HfSiO4 (F-43m) by PET-MAD-S 1.6+D3(BJ) (machine-learned potential) => cell volume per atom 22.8 A^3/atom; vs experimental value: HfSiO4 (I41/amd): volume = 10.73 Å³/atom (diffraction)
monoclinic FeZnSSe (Cm) by DFT (PBE) => length of lattice vector a 6.710 Å, cell length b 3.926 Å, lattice constant c 6.736 Å, calculated density 4.587 g/cm³, mean nearest-neighbor separation 2.352 Å, conventional unit cell angle β 108.6 degrees
Ru2Co3Ni3 (P-4m2) by PW91 => D(E) averaged from about 0.2 eV below to about 0.2 eV above E_F 1.538 states/eV per atom, spin polarization ratio near the Fermi energy -6.81 %, largest local spin magnetic moment μ_spin 1.252 μB
tetragonal YCd4PO4 (P4/mmm), +0.8% biaxial strain in the (001) plane by DFT (PBE) => cell volume per atom 17.1 A^3/atom
trigonal ScGa2AlN4 (P3m1) by DFT (r2SCAN) => electron band mass 0.24 mₑ
LiZn3B (P6/mmm), at 3 GPa by DFT (PBEsol) (remark: doubtful) => D(E) averaged from about 0.2 eV below to about 0.2 eV above E_F 0.241 states/eV per atom
cubic Ga4N3P (P-43m) by DFT (r2SCAN) => modulus of rigidity (Hill average) 89.02 GPa, Hill Young's modulus E_H 223.7 GPa, elastic constant C11 229.8 GPa, elastic constant C12 114.7 GPa, elastic constant C44 119.3 GPa, VRH Poisson's ratio 0.257
cubic tungstia by DFT (PBE) => calculated minimum direct band gap 1.704 eV; vs experimental value: WO3 (P21/c): smallest direct gap = 3.5 eV (direct optical gap, photoelectrochemical)
BaSrZr2O6 (Pmm2), +1.5% biaxial strain in the (001) plane, other dimensions held by LAK (remark: doubtful) => direction-averaged hole mass m_h (harmonic mean) 1.431 mₑ
tetragonal Hf2VRh (P4/mmm), P4/mmm order with 67% unlike pairs by DFT (PBEsol) => D(E) averaged from about 0.4 eV below to about 0.4 eV above E_F 1.050 states/eV per atom, spin polarization ratio near the Fermi energy -26.76 %, largest local spin magnetic moment μ_spin 1.240 μB
rhombohedral In7P5As2 (R3m) by DFT (PBEsol) => cell volume per atom 26.2 A^3/atom
hexagonal CuAl (P-6m2), -2.25% uniaxial strain along [0001], other dimensions held by EAM (force field) => strain energy 4.652 meV atom⁻¹, axial stress under uniaxial loading (tensile positive) -5.171 GPa
tetragonal RbLiSr2Cl6 (P4/mmm), at 3 GPa by DFT (r2SCAN) => calculated minimum direct band gap 5.009 eV
orthorhombic Pb2GeSiO8 (Cmm2) by SevenNet-l3i5 (machine-learned potential) (remark: without LO-TO splitting) => maximum zone-center phonon frequency (no LO-TO splitting) 710 cm⁻¹
tetragonal BaZrAl6 (P4/mmm) by DFT (PBEsol) => D(E) averaged from about 0.2 eV below to about 0.2 eV above E_F 0.394 states/eV per atom
tetragonal Cd5S2SeTe2 (I-4m2), -2.4% uniaxial strain along [001] by DFT (PBE) => cell volume per atom 30.6 A^3/atom
orthorhombic FeCo7 (Fmmm), -3% biaxial strain in the (010) plane by EAM (force field) => cell volume per atom 11.0 A^3/atom
tetragonal Fe2Co5Ni (P4/mmm), +1% uniaxial strain along [001] by DFT (PBEsol) => length of lattice vector a 2.437 Å, lattice constant c 14.28 Å, calculated density 9.109 g/cm³, mean nearest-neighbor separation 2.437 Å, smallest first-neighbour distance of nickel 2.437 Å, largest Ni–ligand distance in the first coordination shell 2.461 Å
orthorhombic LaMnSi2 (Cmcm), +1.2% biaxial strain in the (100) plane by LAK => net magnetization 0.83 Bohr magnetons per atom; vs experimental value: LaMnSi2 (Cmcm): net moment = 0.45 μB/atom (extrapolated to infinite field, at 4.2 K, by magnetic measurements, on a polycrystal)
hexagonal CaCdPb (P-62m), -1% uniaxial strain along [1-100] by MACE-MPA-0 (machine-learned potential) => cell volume per atom 28.2 A^3/atom
In2SbAs (P-4m2) by DFT (PBEsol) => modulus of rigidity (Hill average) 22.41 GPa, Hill Young's modulus E_H 58.26 GPa, elastic constant C11 82.58 GPa, elastic constant C12 24.49 GPa, elastic constant C13 38.33 GPa, elastic constant C33 68.69 GPa
TaNbO5 (Pmn21) by DFT (PBE) => calculated band gap E_g 2.06 eV
2H-tungsten(IV) sulfide by rev-vdW-DF2 => modulus of rigidity (Hill average) 43.61 GPa, Hill Young's modulus E_H 105.2 GPa, elastic constant C11 243.9 GPa, elastic constant C12 53.70 GPa, elastic constant C13 10.81 GPa; vs experimental value: WS2 (P63/mmc): Young's modulus = 302.4 GPa (monolayer)
orthorhombic GeZr2SnO8 (Amm2), on the lattice of HfZr2SnO8 by DFT (PBEsol) => mean nearest-neighbor separation 1.993 Å, ⟨d⟩ from the Ge site to its 4 NNs 1.926 Å